DFT results

crystal, space group, case, functional, remark, result, experimental value
trigonal GaGeP, "P3m1, trigonal", -, hybrid DFT (HSE06), -, calculated least direct gap 1.00 eV, -
rhombohedral Sc3Ca2N4, "R-3m, rhombohedral", spin-orbit: if heavy, DFT (r2SCAN), -, "phonon-limited resistivity at 300 K along the best direction in r2SCAN, with any correction for spin-orbit coupling 4.46 μΩ cm; ratio of the highest to the lowest resistivity by direction in r2SCAN, with any correction for spin-orbit coupling 300.86; phonon-limited resistivity at 77 K by Ziman's formula in r2SCAN, with any correction for spin-orbit coupling 0.41 μΩ cm; rise of the phonon-limited resistivity with temperature at 300 K in r2SCAN, with any correction for spin-orbit coupling 0.451 % per K; Drude lifetime of the electrons at 300 K in r2SCAN, with any correction for spin-orbit coupling 169.7 fs; plasma energy in r2SCAN, with any correction for spin-orbit coupling 2.08 eV", -
hexagonal GaFe3Te2, "P63/mmc, hexagonal", -, DFT (r2SCAN), the magnetic order is undecided, largest atomic moment 2.84 μB; magnetisation 0.69 T; size of the spin polarisation at Fermi level 13 %; lead of parallel spins over the best other order 1 meV per magnetic atom, "ordered moment 1.76 μB (for Fe, 2 K, saturation magnetisation), saturation moment per atom 0.8403 μB (single crystal, 3 K, vibrating sample magnetometry)"
triclinic NaAlSi6OC4N14, "P1, triclinic", (100)-oriented surface, DFT (r2SCAN), -, surface energy 1.23 J/m², -
rhombohedral GaInO3, "R-3, rhombohedral", carriers: electrons, "a model fitted to full electron-phonon transport (PBEsol, on bands fitted to HSE06's)", -, "best power factor with electrons, as a mean over directions, by a model fitted to full matrix elements 5.1 μW/(cm K²)", -
Cr2TcO6, P42/mnm, -, r²SCAN+U, -, largest atomic moment 2.31 μB; magnetisation 0.90 T; size of the spin polarisation at Fermi level 100 %; lead of parallel spins over the best other order 16 meV per magnetic atom, -
cubic Tc2Sc, "Fd-3m, cubic", -, DFT (r2SCAN), -, logarithmic mean energy of the phonons that couple in r2SCAN 14.1 meV; London penetration depth without defects in r2SCAN 51 nm; coherence length without defects 20 nm; spread of the superconducting gap over the Fermi surface in r2SCAN 49 %; product of λ and the phonons' mean square energy in r2SCAN 340 meV², -
rhombohedral Cr12Ni8Tl3Cs5O48, "R3, rhombohedral", -, Boltzmann equation in r²SCAN+U, without scattering by spins, ratio of the best direction's lattice thermal conductivity to the worst's at 300 K by the Boltzmann equation in r2SCAN+U 1.01; lattice thermal conductivity in its worst direction at 300 K by the Boltzmann equation in r2SCAN+U 0.75 W/(m K); mean lattice thermal conductivity at 300 K by the Boltzmann equation in r2SCAN+U 0.76 W/(m K), -
orthorhombic MnZnS2, "Pna21, orthorhombic", (010)-oriented surface, DFT (r2SCAN), -, surface energy 0.55 J/m², -
monoclinic PdCoH2, "C2/m, monoclinic", -, DFT (r2SCAN), -, shear modulus 41 GPa; Young's modulus 111 GPa, -
rhombohedral Al4Si4C7, "R-3m, rhombohedral", temperature: 300, DFT (r2SCAN), -, lattice thermal conductivity in its best direction at 300 K by the Boltzmann equation in r2SCAN 83.82 W/(m K); mean lattice thermal conductivity with one isotope of each element at 300 K by the Boltzmann equation in r2SCAN 72.32 W/(m K); share of the heat-carrying phonons' scattering that is by four-phonon collisions at 300 K by the Boltzmann equation in r2SCAN 4.1 %; free path beyond which half of the heat is carried at 300 K by the Boltzmann equation in r2SCAN 113.5 nm; lattice thermal conductivity along a at 300 K by the Boltzmann equation in r2SCAN 83.82 W/(m K); lattice thermal conductivity along b at 300 K by the Boltzmann equation in r2SCAN 83.82 W/(m K), -
PbTb5Te5, C2/m, -, linear response in r²SCAN, -, electron-phonon coupling λ 0.18, -
Pb4MgSeS4, C2/m, -, r²SCAN+rVV10, -, density 7.01 g/cm³; energy above competing phases 43 meV/atom; cohesive energy 3.76 eV/atom, -
hexagonal Al4AgY3Ba4O15, "P63mc, hexagonal", -, Boltzmann equation in r²SCAN, -, "share of the lattice thermal conductivity that is tunnelling between modes in r2SCAN at 300 K 47 %; ratio of the best direction's lattice thermal conductivity to the worst's at 300 K by the Boltzmann equation in r2SCAN 1.24; lattice thermal conductivity in its worst direction at 300 K by the Boltzmann equation in r2SCAN 1.09 W/(m K); mean width of the phonons, as a share of their frequency, in r2SCAN at 300 K 3.4 %; mean lattice thermal conductivity at 300 K by the Boltzmann equation in r2SCAN 1.17 W/(m K)", -
orthorhombic Tl2Si2O5, "Pbcn, orthorhombic", -, DFT (r2SCAN), -, "electron mass in the lightest direction 0.43 mₑ; electron mass in the heaviest direction 1.07 mₑ; electrons' distance to the next band at their edge 0.04 eV; electrons' least distance to the next band, among the states near their edge 0.00 eV; distance from the electrons' edge to the other spin's 0.00 eV; hole mass in the lightest direction 1.58 mₑ", -
tetragonal BiAl2As, "I-42d, tetragonal", -, perturbation theory (r²SCAN), -, "electronic permittivity, as AMSET was given it 11.1", -
Ag3Ge, Pmmn, -, "r²SCAN, from the Fermi surface", -, mean plasma frequency 5.97 eV, -
tetragonal RhLu6N4, "I4/mmm, tetragonal", (112)-oriented surface, DFT (r2SCAN), -, surface energy 1.32 J/m², -
cubic Ir2ZnTe4, "Fd-3m, cubic", -, r²SCAN+rVV10, -, volume 25.1 Å³ per atom, -
TlSe-type InTlS2, "I4/mcm, tetragonal", "temperature: 600, bands: hse06, carriers: electrons, doping: 19", "strained cells' levels (r²SCAN, without spin-orbit coupling)", -, electrons' deformation potential 4.3 eV, -
orthorhombic BeSiO3, "C222, orthorhombic", -, DFT (r2SCAN), -, electronic permittivity by r2SCAN 2.81, -
tetragonal PbZnCs2, "P42/m, tetragonal", (001)-oriented surface, DFT (r2SCAN), -, ionization potential 1.57 eV, -
orthorhombic AlZn2Cu7, "Amm2, orthorhombic", -, DFT (r2SCAN), -, formation energy -0.13 eV per atom, -
cubic RuMgGd4, "F-43m, cubic", -, DFT (r2SCAN), -, density 7.53 g/cm³; energy above competing phases -16 meV/atom; cohesive energy 4.22 eV/atom; states at Fermi level 0.75 per eV per atom, -